Calculated properties

* titanium dichloride (TiCl2), scandium incorporated on the titanium sublattice in a sheet, substituted fraction x = 1/12: r2SCAN+D3(BJ) theoretical widest gap near the Fermi level 0.978 eV, theoretical gap between filled and empty levels 0.000 eV
* TaGaBaO5 (space group C2/c), lead incorporated on the gallium sublattice, substituted fraction x = 1/4: PBEsol theoretical widest gap near the Fermi level 1.827 eV, theoretical gap between filled and empty levels 0.000 eV
* ZrBr2I2 (space group P-1): r2SCAN+rVV10 theoretical widest gap near the Fermi level 2.375 eV, theoretical gap between filled and empty levels 2.375 eV
* orthorhombic Cu3AsS4, tellurium incorporated on the sulfur sublattice (site 2 of 3), substituted fraction x = 1/16: AK13 theoretical widest gap near the Fermi level 1.230 eV, theoretical gap between filled and empty levels 0.079 eV [observed: undoped Cu3AsS4 (Pmn21): band gap = 1.24 eV]
* CoCaS2O8 (space group C2/m): r2SCAN theoretical widest gap near the Fermi level 1.799 eV, theoretical gap between filled and empty levels 1.799 eV
* AlGaCaS4 (space group C2/c), zinc incorporated on the gallium sublattice, substituted fraction x = 1/6: SCAN0 theoretical widest gap near the Fermi level 2.598 eV, net spin moment of the cell 1 μB, largest spin moment on one atom 0.174 μB
* InNiZrLi (space group F-43m): SOGGA theoretical widest gap near the Fermi level 0.714 eV, theoretical gap between filled and empty levels 0.714 eV
* cristobalite-type germanium oxide (space group P4_12_12), iron incorporated on the germanium sublattice, substituted fraction x = 1/8: r2SCAN+rVV10 theoretical widest gap near the Fermi level 1.186 eV, theoretical gap between filled and empty levels 1.186 eV [observed: undoped GeO2 (rutile, P42/mnm): band gap = 4.68 eV (10 K, optical absorption)]
* ordered Cd0.5Hg0.5Te (space group P3m1), sulfur incorporated on the tellurium sublattice (site 4 of 6), substituted fraction x = 1/24: r2SCAN0 theoretical widest gap near the Fermi level 1.322 eV, theoretical gap between filled and empty levels 1.322 eV
* Al2In2PAs3 (space group P3m1): evGW0@r2SCAN theoretical widest gap near the Fermi level 1.343 eV, theoretical gap between filled and empty levels 1.343 eV
* ordered ZnS0.5Te0.5 (space group R3m), neutral sulfur-on-tellurium antisite defect, 28 atoms per supercell: LDA theoretical widest gap near the Fermi level 0.543 eV, theoretical gap between filled and empty levels 0.543 eV [observed: undoped ZnS0.5Te0.5 (alloy): band gap = 2.36 eV]
* TiCa6O8 (space group Fm-3m): revPBE0 theoretical widest gap near the Fermi level 5.958 eV, theoretical gap between filled and empty levels 5.958 eV
* cubic CdO2 (space group Pa-3): HSE06 theoretical widest gap near the Fermi level 3.162 eV, theoretical gap between filled and empty levels 3.162 eV
* ordered Mg0.5Hg0.5Te (space group P-4m2), neutral tellurium vacancy defect, 32 atoms per supercell: r2SCAN+SOC theoretical widest gap near the Fermi level 1.001 eV, theoretical gap between filled and empty levels 1.001 eV
* SnTiBa2O6 (space group Fm-3m), nitrogen incorporated on the oxygen sublattice, substituted fraction x = 1/24: r2SCAN theoretical widest gap near the Fermi level 2.403 eV, theoretical gap between filled and empty levels 0.000 eV
* KSO4 (space group P-1), neutral potassium vacancy defect, 24 atoms per supercell: PBEsol+SOC theoretical widest gap near the Fermi level 3.720 eV, theoretical gap between filled and empty levels 0.232 eV
* YbK2CsP2O8 (space group P-3m1): r2SCANh (remark: 4f levels left out) theoretical widest gap near the Fermi level 6.765 eV, theoretical gap between filled and empty levels 6.765 eV
* Co4B6O13 (space group I-43m): HSE12s (remark: not the ground state) theoretical widest gap near the Fermi level 5.616 eV, theoretical gap between filled and empty levels 5.616 eV, largest spin moment on one atom 2.682 μB
* stannite Cu2HgSnSe4 (space group I-42m), Pt substituting for Sn, 1 in 4: M06-HF theoretical widest gap near the Fermi level 0.998 eV, theoretical gap between filled and empty levels 0.000 eV [observed: undoped Cu2HgSnSe4 (tetragonal, I-42m): band gap = 0.17 eV]
* beta-YDS, tellurium incorporated on the silicon sublattice, substituted fraction x = 1/6: HSE06 theoretical widest gap near the Fermi level 4.768 eV, theoretical gap between filled and empty levels 4.768 eV
* Y3Sc2In2N7 (space group Imm2), neutral Y vacancy (site 3 of 3), 28-atom cell: RS-DDH theoretical widest gap near the Fermi level 1.345 eV, theoretical gap between filled and empty levels 0.000 eV, net spin moment of the cell 1 μB, largest spin moment on one atom 0.384 μB
* In3GaAs2Sb2 (space group C2): Hartree-Fock theoretical widest gap near the Fermi level 5.646 eV, theoretical gap between filled and empty levels 5.646 eV
* AlGaPSb (space group P-4m2), sulfur incorporated on the phosphorus sublattice (next to 4 Al), substituted fraction x = 1/8: r2SCAN theoretical widest gap near the Fermi level 0.556 eV, theoretical gap between filled and empty levels 0.000 eV
* Hg3Cd3SeTe5 (space group P3m1), neutral mercury self-interstitial, 36 atoms per supercell: PBEsol0 theoretical widest gap near the Fermi level 1.207 eV, theoretical gap between filled and empty levels 1.207 eV
* SbAt3 (space group R-3), Ge substituting for Sb, 12.5% Ge: r2SCAN+rVV10 theoretical widest gap near the Fermi level 1.713 eV, theoretical gap between filled and empty levels 0.000 eV
* CoI3 (space group C2/m), bromine incorporated on the iodine sublattice (site 1 of 2), substituted fraction x = 1/24: DD-r2SCANH theoretical widest gap near the Fermi level 1.619 eV, theoretical gap between filled and empty levels 1.619 eV
* Mg2Mo3O8 (space group P63mc), Sr substituting for Mo, 1 in 6: SCAN (remark: doubtful: the cells may differ in a second way, such as a distortion that only some of them made, so their differences needn't come from the stated change) theoretical widest gap near the Fermi level 1.035 eV, theoretical gap between filled and empty levels 0.551 eV
* GaInScN3 (space group C2/m), aluminum incorporated on the gallium sublattice (site 1 of 2), substituted fraction x = 1/4: HSE06 theoretical widest gap near the Fermi level 2.756 eV, theoretical gap between filled and empty levels 2.756 eV
* C40 chromium disilicide (space group P6_222): r2SCAN0+SOC theoretical widest gap near the Fermi level 2.174 eV, theoretical gap between filled and empty levels 2.174 eV [observed: band gap = 0.35 eV]
* Al6P2As3Sb (space group Pmm2): DD-RSH-CAM theoretical widest gap near the Fermi level 1.584 eV, theoretical gap between filled and empty levels 1.584 eV
* K3NaP2O6F2 (space group P-3m1), neutral F interstitial, 42-atom cell: r2SCAN theoretical widest gap near the Fermi level 5.667 eV, theoretical gap between filled and empty levels 0.000 eV
* trirutile VTa2O6, cobalt incorporated on the tantalum sublattice, substituted fraction x = 1/8: r2SCAN+rVV10 (remark: not the ground state) theoretical widest gap near the Fermi level 0.218 eV, theoretical gap between filled and empty levels 0.000 eV